Simulation summary

HSE06 hybrid DFT run on Mo2YCsO8 [P-3m1, No. 164] finished: theoretical band gap E_g = 5.6 eV
r2SCAN meta-GGA run on CuIrEu [Imma, No. 74] finished: theoretical band gap E_g = 0.0 eV
evGW0 run on RhTeCl [C2/m, No. 12] finished: theoretical band gap E_g = 1.4 eV; vs experiment: band gap 0.7 eV (295 K, transmission EELS excitation onset)
HSE06 hybrid DFT run on SnNa4S4 [P-421c, No. 114] finished: theoretical band gap E_g = 3.2 eV; vs experiment: SnNa4S4 (tetragonal, second modification): band gap 3.25 eV
HSE06 hybrid DFT run on GeSbI2 [R-3m, No. 166] finished: theoretical band gap E_g = 0.2 eV
r2SCAN meta-GGA run on Ru2SiS4 [Fd-3m, No. 227] finished: theoretical band gap E_g = 0.0 eV
HSE06 hybrid DFT run on GaSiSe [R-3m] finished: theoretical band gap E_g = 1.6 eV
r2SCAN meta-GGA run on RhAuCd2H2 [P4/mmm] finished: theoretical band gap E_g = 0.0 eV
HSE06 hybrid DFT run on Al2BeSiN4 [Pc, No. 7] finished: theoretical band gap E_g = 6.4 eV
HSE06 hybrid DFT run on CoScNaH5 [P4/nmm, No. 129] finished: theoretical band gap E_g = 1.3 eV
r2SCAN meta-GGA run on TlSbSe2 [P21/m] finished: theoretical band gap E_g = 0.5 eV; vs experiment: TlSbSe2 (monoclinic, P21): band gap 0.82 eV (single crystal)
r2SCAN meta-GGA run on Ba2V3O9 [P21] finished: theoretical band gap E_g = 1.2 eV
HSE06 hybrid DFT run on CdMgCaP2 [P3m1, No. 156] finished: theoretical band gap E_g = 2.0 eV
r2SCAN meta-GGA run on HgCd(CN)4 [P-43m] finished: theoretical band gap E_g = 6.3 eV
HSE06 hybrid DFT run on body-centered cubic Ag3PO4 finished: theoretical band gap E_g = 1.8 eV
HSEsol run on ZnKP [P213, No. 198] finished: theoretical band gap E_g = 1.9 eV
HSE06 hybrid DFT run on FeCuF6 [R-3, No. 148] finished: theoretical band gap E_g = 3.0 eV
DFT (PBEsol) run on Zr5Sn3C [P63/mcm] finished: theoretical band gap E_g = 0.0 eV
r2SCAN meta-GGA run on Sc2MgSe4 [Imma, No. 74] finished: theoretical band gap E_g = 1.0 eV; vs experiment: Sc2MgSe4 (Fd-3m): band gap 2.3 eV (powder, optical absorption)
DFT (PBE) run on OsFeZr4B4 [Pmm2, No. 25] finished: theoretical band gap E_g = 0.0 eV
HSE06 hybrid DFT run on PbLiF3 [Pnma, No. 62] finished: theoretical band gap E_g = 5.4 eV
optB86b-vdW run on PBr5 [P63/mmc, No. 194] finished: theoretical band gap E_g = 0.1 eV
HSE06 hybrid DFT run on CuSmO2 [R-3m, No. 166] (remark: 4f levels left out) finished: theoretical band gap E_g = 3.8 eV
HSE06 hybrid DFT run on K2Na3Te3 [I4/m] finished: theoretical band gap E_g = 0.7 eV
r2SCAN meta-GGA run on PdMg7 [P21/m, No. 11] finished: theoretical band gap E_g = 0.0 eV
r2SCAN meta-GGA run on V2FeS6 [P-31m, No. 162], NSP calculation finished: theoretical band gap E_g = 0.0 eV
DFT (PBEsol) run on Hf2Re3Ir [P63/mmc] finished: theoretical band gap E_g = 0.0 eV
r2SCANh run on Lu2SrO4 [Fd-3m, No. 227] finished: theoretical band gap E_g = 4.7 eV
r2SCAN meta-GGA run on Sr2Mn2O5 [Pbam] finished: theoretical band gap E_g = 1.6 eV
r2SCAN+rVV10 run on Ta2TeSe3 [P3m1] finished: theoretical band gap E_g = 0.0 eV
DD-RSH-CAM with spin-orbit coupling run on SnLi2N2 [P-3m1, No. 164] finished: theoretical band gap E_g = 3.5 eV
r2SCAN meta-GGA run on MnNa2P [Cmcm, No. 63] finished: theoretical band gap E_g = 0.0 eV